Compound  Space group  Case  Theory  Remark  Computed E_g [eV]  expt.
LiPdAu6  I4/mmm  -  r2SCAN  -  0.00  -
Mn2FePd  Pmm2  at 4 GPa  PBEsol  doubtful  0.00  -
Ag4Au4Ge  I4/mmm  -  HISS  -  0.00  -
carobbiite (KF)  -  (111) plane strained biaxially by +1.6%  HLE16  -  8.61  unstrained KF (Fm-3m): band gap = 10.9 eV
antiperovskite La3InO  Pm-3m  +2.25% strain applied along the [110] axis  HSE06  -  0.00  unstrained La3InO (perovskite, Pm-3m): band gap = 0 eV (a metal, no gap)
CaY3  P-6m2  -  HSE12s  -  0.00  -
Mg2CdZnSe4  Cm  (001) plane strained biaxially by +1.6%  LDA  -  1.29  -
Cu2CdSiSeTe3  Cm  -3% uniaxial strain along [100], other dimensions held  evGW0@r2SCAN  -  1.06  -
Ti2Ag  I4/mmm  -  rVV10  -  0.00  -
Ti2VSi3  Amm2  +0.8% biaxial strain in the (100) plane  TPSS  -  0.00  -
AuSbSn  P4/nmm  -  r2SCAN+SOC  -  0.00  -
V3Mo5  P4/mmm  at p = 12 GPa  HSE12s+SOC  -  0.00  -
La2PtNiN  P4/mmm  -  HSE06  -  0.00  -
α-Si3N4  -  (11-20) plane strained biaxially by +3%  HSEsol  -  5.99  unstrained Si3N4 (P31c): optical gap = 5.6 eV (powder, diffuse reflectance edge)
W2P3  P-6m2  -  rev-vdW-DF2  -  0.00  -
W3MoRu2  P4/mmm  constrained to the Nb3MoRu2 lattice  TM  -  0.00  -
Si6C3Sn2Ge  Fmm2  -  sX-LDA  -  0.00  -
TlSbF6  R-3m  [1-100]–[11-20] shear strain: +3%  PBEsol  -  4.26  -
rock-salt NaBr  Fm-3m  -  r2SCANh  -  5.68  band gap = 7.1 eV
beta-GaS  P63/mmc  -  HSE06+D3  -  2.55  band gap = 2.5 eV
BaSrSnGe  Amm2  -  r2SCAN+D3(BJ)-ATM+SOC  -  0.00  -
BaB2ZrO6  R-3  -  HSE06  -  6.08  -
V2O5  P-1  at p = 6 GPa  HISS  -  3.98  V2O5 (layered bulk V2O5, Pmmn) at ambient pressure: optical gap = 2.35 eV (optical measurement from earlier literature)
Zr3MnO  Pm-3m  -1% strain applied along the [110] axis  HSE06  -  0.00  -
Ba4SrAu2S8  I4/mmm  -  PBEsol  -  0.00  -
TiAl4  R-3m  -  optB88-vdW  -  0.00  -
TaNb4N5  Amm2  constrained to the TaW4N5 lattice  HSE06  -  0.00  -
Cu3N  Pm-3m  (001) plane strained biaxially by +2.25%  HISS  -  1.38  unstrained Cu3N (Pm-3m): band gap = 1.75 eV
TaTiSi  Fmmm  -  PBEsol  -  0.00  -
TlAsF6  R-3m  -  r2SCAN0  -  7.20  -
palmierite-type Ba3Nb2O8  -  -  LDA  -  4.38  -
CuAlCl4  C2  -  r2SCAN+D3(BJ)  -  3.26  CuAlCl4 (P-42c): optical gap = 4.39 eV (powder, diffuse reflectance)